- BaGa2O4 (P21): DFT (r2SCAN) ion-clamped dielectric constant 3.23, wavenumber of the lowest optical phonon at the Γ point 51 cm-1, wavenumber of the highest vibrational mode at the Brillouin zone center with TO–LO splitting 791 cm-1, mean polar phonon frequency 96 cm-1
- La2YTa2SbO12 (#15): HSEsol ion-clamped dielectric constant 4.07, wavenumber of the lowest optical phonon at the Γ point 84 cm-1, wavenumber of the highest vibrational mode at the Brillouin zone center with TO–LO splitting 838 cm-1, Δn(0) 1.31, lowest polar transverse optical phonon frequency ω_TO 111 cm-1
- SrAl2O(BO3)2 (#167): DFT (r2SCAN) ion-clamped dielectric constant 2.36, wavenumber of the lowest optical phonon at the Γ point 20 cm-1, wavenumber of the highest vibrational mode at the Brillouin zone center with TO–LO splitting 1406 cm-1
- CuTiO3 (P-1): HSEsol ion-clamped dielectric constant 5.25, wavenumber of the lowest optical phonon at the Γ point 131 cm-1, wavenumber of the highest vibrational mode at the Brillouin zone center with TO–LO splitting 854 cm-1, Δn(0) 1.84, lowest polar transverse optical phonon frequency ω_TO 135 cm-1
- InGeP (Pmn21): DFT (r2SCAN) ion-clamped dielectric constant 12.18
- Bi2MgTiO6 (P21/c): hybrid DFT (HSE06) ion-clamped dielectric constant 6.03, wavenumber of the lowest optical phonon at the Γ point -59 cm-1, wavenumber of the highest vibrational mode at the Brillouin zone center with TO–LO splitting 677 cm-1
- Pb3In2S6 (C2/m): DFT (r2SCAN) ion-clamped dielectric constant 10.05, wavenumber of the softest optical phonon 30 cm-1, wavenumber of the highest vibrational mode at the Brillouin zone center with TO–LO splitting 282 cm-1, largest principal refractive index 3.25, ⟨Z*⟩(In) 4.72 e
- CsLuCdSe3 (Cmcm): HSEsol ion-clamped dielectric constant 5.04, wavenumber of the lowest optical phonon at the Γ point 35 cm-1, wavenumber of the highest vibrational mode at the Brillouin zone center with TO–LO splitting 228 cm-1
- SrSm2Se4 (#122): HSEsol ion-clamped dielectric constant 7.78, wavenumber of the lowest optical phonon at the Γ point 68 cm-1, wavenumber of the highest vibrational mode at the Brillouin zone center with TO–LO splitting 215 cm-1
- hexagonal germanium(IV) oxide: B3LYP ion-clamped dielectric constant 2.77, wavenumber of the lowest optical phonon at the Γ point 115 cm-1, wavenumber of the highest vibrational mode at the Brillouin zone center with TO–LO splitting 965 cm-1; vs expt.: GeO2 (P42/mnm): electronic permittivity 4.1 (in the basal plane)
- Rb2Mg3Te4 (Pm): DFT (r2SCAN) ion-clamped dielectric constant 4.52
- scheelite dysprosium orthovanadate: DFT (r2SCAN) ion-clamped dielectric constant 4.63, wavenumber of the lowest optical phonon at the Γ point 117 cm-1, wavenumber of the highest vibrational mode at the Brillouin zone center with TO–LO splitting 920 cm-1, mean polar phonon frequency 199 cm-1
- BaZnSiS4 (#40): DFT (r2SCAN) ion-clamped dielectric constant 4.52
- Cd2Sn2GeTe3SeS (#156): r2SCANh ion-clamped dielectric constant 14.04, wavenumber of the lowest optical phonon at the Γ point 22 cm-1, wavenumber of the highest vibrational mode at the Brillouin zone center with TO–LO splitting 270 cm-1
- TiVO3 (#161): HSE06, on the structure from r2SCAN+U ion-clamped dielectric constant 9.46
- Cu(BF4)F (C2/m): HSE06, on the structure from r2SCAN+U+rVV10 ion-clamped dielectric constant 1.93
- NaAlSi6O(CN2)4N6 (#1): PBE0 ion-clamped dielectric constant 2.95, wavenumber of the lowest optical phonon at the Γ point 13 cm-1, wavenumber of the highest vibrational mode at the Brillouin zone center with TO–LO splitting 2501 cm-1
- Hf2TiNb3O9N3 (#4): hybrid DFT (HSE06) ion-clamped dielectric constant 6.56, wavenumber of the lowest optical phonon at the Γ point 66 cm-1, wavenumber of the highest vibrational mode at the Brillouin zone center with TO–LO splitting 864 cm-1
- Cu2Hg3Ga2S2Cl6 (#2): HSEsol ion-clamped dielectric constant 3.76, wavenumber of the lowest optical phonon at the Γ point 18 cm-1, wavenumber of the highest vibrational mode at the Brillouin zone center with TO–LO splitting 428 cm-1
- MgAu2HfS4 (#15): HSEsol ion-clamped dielectric constant 6.60, wavenumber of the lowest optical phonon at the Γ point 17 cm-1, wavenumber of the highest vibrational mode at the Brillouin zone center with TO–LO splitting 441 cm-1
- HfOBr2 (#71): DFT (r2SCAN) ion-clamped dielectric constant 3.90, wavenumber of the lowest optical phonon at the Γ point -80 cm-1, wavenumber of the highest vibrational mode at the Brillouin zone center with TO–LO splitting 788 cm-1
- AlVO4 (C2/m): r2SCAN+U ion-clamped dielectric constant 4.71, wavenumber of the softest optical phonon 137 cm-1, wavenumber of the highest vibrational mode at the Brillouin zone center with TO–LO splitting 1077 cm-1, largest principal refractive index 2.31, largest principal Born effective charge of V 7.18 e
- ScAlCTe (#76): DFT (r2SCAN) ion-clamped dielectric constant 9.29, wavenumber of the lowest optical phonon at the Γ point 15 cm-1, wavenumber of the highest vibrational mode at the Brillouin zone center with TO–LO splitting 784 cm-1, mean polar phonon frequency 177 cm-1
- HfTaO3N (P21): r2SCANh ion-clamped dielectric constant 5.63, wavenumber of the lowest optical phonon at the Γ point 126 cm-1, wavenumber of the highest vibrational mode at the Brillouin zone center with TO–LO splitting 836 cm-1